We ran DFT (PBEsol) on rhombohedral Co2PtNi2 intermetallic in R3m and found that its net moment is 1.0 μB/atom. We ran MACE-MPA-0 (machine-learned potential) on neutral H in an interstitial position (H(i)) in B4 MgO (36-atom cell, O-rich) and found that its defect formation energy is 1.3 eV. We ran EAM (force field) on the (11-20) surface of L11 NiCu in R-3m (7.4 Å film) and found that its surface energy is 1.9 J/m2. When a (100) film of LaNi2Si2 (about 8 Å thick (on the ordered crystal's own axes), with Ca for the outermost La) is calculated with r2SCAN+rVV10, the work function is 4.2 eV. We ran HSE06 hybrid DFT on a (1 0 0) slab of tetragonal LiMgAs (lithium magnesium arsenide) in P4/nmm (11.8 Å film) and found that its calculated smallest direct gap is 0.627 eV. We ran DFT (PBE) on a neutral Se vacancy in MnSe in R-3m (28-atom cell) and found that its net spin moment of the cell is 0.000 μB and its largest spin moment on one atom is 4.178 μB. We ran HSE06@PBE on the (010) surface of InAlP2 in Cm (8.0 Å film) and found that its calculated smallest direct gap is 2.536 eV. When In0.5Al0.5P (zincblende random alloy, F-43m) is measured, the smallest direct gap is 2.6 eV (film, low-temperature optical absorption). When tetragonal BaAl4 intermetallic in I4/mmm is calculated with PET-OMat-S (machine-learned potential), the volume is 24 Å³/atom. We ran rev-vdW-DF2 on IClF6 in Cm and found that its density is 3.587 g/cm³, its mean distance to the nearest neighbour is 1.873 Å, its mean distance from I to its 2 nearest neighbours is 1.942 Å and its mean distance from Cl to its 2 nearest neighbours is 1.681 Å. We ran DFT (PBE) on triclinic ScAlGa6O12 (scandium aluminum gallium oxide) in P1 and found that its density is 5.107 g/cm³, its mean distance to the nearest neighbour is 1.881 Å, its lattice constant a is 6.210 Å, its lattice constant b is 6.387 Å, its lattice constant c is 6.705 Å and its mean distance from Sc to its 4 nearest neighbours is 1.976 Å. When a (11-20) slab of rhombohedral MgO2 (magnesium oxide) in R-3m (7.9 Å film) is calculated with MACE-MPA-0 (machine-learned potential), the surface energy is 1.3 J/m2. When trigonal InGa2AsSb2(11-20) in P3m1 (6.5 Å film) is calculated with DFT (PBEsol), the mean distance to the nearest neighbour is 2.593 Å, the distance between the film's outermost nuclei is 5.223 Å and the shortest distance between two atoms is 2.462 Å. When orthorhombic K4NaAgCl6 (potassium sodium silver chloride) in Cmmm is calculated with DFT (PBE), the mean electron mass is 0.52 m_e. We ran DFT (PBE) on TiTaAlC in P63mc and found that its lattice constant a is 3.073 Å, its lattice constant c is 13.86 Å, its density is 7.847 g/cm³, its mean distance to the nearest neighbour is 2.318 Å and its shortest distance between two atoms is 2.113 Å. When a 2D sheet of monoclinic ordered Hf0.8Zr0.2Se2 in C2/m (1 layer) is calculated with HSE06@PBE, the calculated band gap is 1.4 eV. We ran HSE03 on trigonal ordered In0.5Ga0.5Sb in P3m1 and found that its calculated band gap is 0.0 eV. In experiments on In0.5Ga0.5Sb (alloy, F-43m), the band gap is 0.43 eV.